Eu2HgAl (space group Fm-3m); PBEsol; calculated electronic band gap 0.00 eV
ZnCd5Te6 (space group P31m); WC; ΔH_f -0.25 eV atom⁻¹
ordered PbMgS1.75Se0.25 (space group Cm), +0.5% (100) biaxial strain; PBEsol; cell parameter a 16.47 Å; b 8.684 Å; lattice constant c 6.041 Å; mass density 4.726 g/cm³; nearest-neighbor distance averaged over all atoms 2.566 Å; d_min(Mg–first shell) 2.443 Å
ordered In0.25Sc0.25Al0.5N (space group P-42m); HSE06; calculated smallest valence-to-conduction band gap at the same k-point 3.789 eV
Bi3Se4, sheet; PBEsol+D3(BJ); electron work function 4.57 eV
Sr4Cd4Pb3Te3 (space group Cm); PBE; cell parameter a 17.41 Å; b 4.511 Å; lattice constant c 14.22 Å; mass density 6.271 g/cm³; nearest-neighbor distance averaged over all atoms 3.109 Å; β (conventional cell) 121.1 deg
Ti2RuCu (space group P4/mmm); vdW-DF-C09; mean density of states in a window of roughly ±0.2 eV centred on E_F 0.951 states/eV per atom; average electron speed at the Fermi level 2.666 10⁵ m/s
BaMoO2S (space group P4/mmm), at the lattice parameters of SrMoO2S; PBE; calculated electronic band gap 0.00 eV
LiPtCu (space group Imma); PBEsol; bulk modulus B 123 GPa
Al7Ga2P3As6 (space group Cm), -4.5% uniaxial strain along [100]; PBE+D3(BJ); calculated electronic band gap 0.89 eV
ordered Si0.5Ge0.5 (space group Pmm2), +2.4% (001) biaxial strain; GFN1-xTB (tight binding); lowest zone-centre optic mode frequency (negative when imaginary) 78.99 cm-1
CsCl-type PdCu; LAK; calculated electronic band gap 0.00 eV [experiment: band gap 0 eV (metallic, no gap)]
MgHgZnTe3 (space group P3m1), -3% biaxial strain in the (0001) plane; PBE; strain energy per atom 13.54 meV/atom; mean in-plane normal stress in the tension-positive convention -2.200 GPa
Ge3N4 (space group P31c), -2.4% biaxial strain in the (0001) plane; PBE; cell volume per atom 12.4 Å³/atom
cubic HfO2 (space group Fm-3m), at 8 GPa; SevenNet-0 (machine-learned potential); cell volume per atom 10.6 Å³/atom [experiment: HfO2 (Fm-3m) at ambient pressure: volume 11.15 Å³/atom (diffraction)]
β-InSe (space group P6_3/mmc); r2SCAN+D3(BJ)-ATM; lowest zone-centre optic mode frequency (negative when imaginary) 16.15 cm-1
γ-CuBr (space group F-43m), +2% (001) biaxial strain; PET-OMAD-S (machine-learned potential); cell volume per atom 21.9 Å³/atom [experiment: unstrained CuBr (F-43m): volume 23.03 Å³/atom (diffraction)]
YZrFe4 (space group F-43m); r²SCAN; magnetic moment per atom 1.13 μB per atom
Ta4RuS8 (space group P-3m1); PBE+D3(BJ); mean density of states in a window of roughly ±0.4 eV centred on E_F 0.492 states/eV per atom
Ru2Co2Ni (space group R3m); LDA (VWN); mean density of states in a window of roughly ±0.2 eV centred on E_F 1.324 states/eV per atom; spin polarization around the Fermi energy -25.45 %; maximum spin magnetic moment on a single atom 1.666 Bohr magnetons
monoclinic NaOH, uniaxial strain ∥ [100]: -1%; PET-OMat-S (machine-learned potential); cell volume per atom 11.2 Å³/atom [experiment: unstrained NaOH (P21/m): volume 10.98 Å³/atom (diffraction)]
BaPbNb2O6 (space group P4mm); MACE-MPA-0 (machine-learned potential) (remark: without LO-TO splitting); highest Γ-point phonon frequency 517 cm-1
Ba3CoV2O9 (space group P-3m1); r²SCAN; maximum spin magnetic moment on a single atom 2.680 Bohr magnetons
RbInTe2 (space group I4/mcm); PBEsol; mass density 5.350 g/cm³; nearest-neighbor distance averaged over all atoms 3.039 Å; cell parameter a 8.770 Å; lattice constant c 7.353 Å; avg. NN distance at the Rb site (10 neighbors) 3.718 Å